First-principles data

Within HSE06 hybrid DFT, NbNa2SbO6 in P2_1/c, no. 14 is found to have a calculated min. direct gap of 4.34 eV.
tetragonal thallium monosulfide in I4/mcm, no. 140 was studied in HSE06 hybrid DFT, where its calculated min. direct gap equals 1.48 eV. Experiment gives TlS (TlS II, α-NaFeO2 type, R-3m) an optical gap of 1.0 eV (298 K, metastable high-pressure phase, measured at ambient pressure; approximate, ±0.1 eV, optical absorption).
goethite (iron oxyhydroxide) in Pnma, no. 62 was studied in r2SCAN+U, where its calculated min. direct gap equals 2.31 eV.
AuYO2 in R-3m, no. 166 was studied in r2SCAN meta-GGA, where its calculated min. direct gap equals 3.02 eV.
K2Al2As2O7 in P3 was studied in HSE06 hybrid DFT, where its calculated min. direct gap equals 5.42 eV.
tungsten bronze Nb5LaK2O15 was studied in HSE06 hybrid DFT, where its calculated min. direct gap equals 3.69 eV.
Within HSE06 hybrid DFT, LiSi2N3 in Cmc21 is found to have a calculated min. direct gap of 6.97 eV.
Within r2SCAN meta-GGA, xenotime YPO4 in I41/amd is found to have a calculated min. direct gap of 6.79 eV. Experiment gives it an optical gap of 8.55 eV (powder, 7 K, exciton peak in VUV luminescence excitation spectrum).